Simulation summary

Crystal  Symmetry  Theory  Incompressibility [GPa]  experimental value
BaFeSi4O10  P4/ncc  HSEsol  93  bulk modulus 62 GPa (gillespite I (tetragonal), single crystal, isothermal, static compression)
buetschliite (C2CaK2O6)  -  GGA-PBEsol  49  bulk modulus 48.8 GPa (single crystal, 298 K, single-crystal synchrotron XRD in helium to 6 GPa)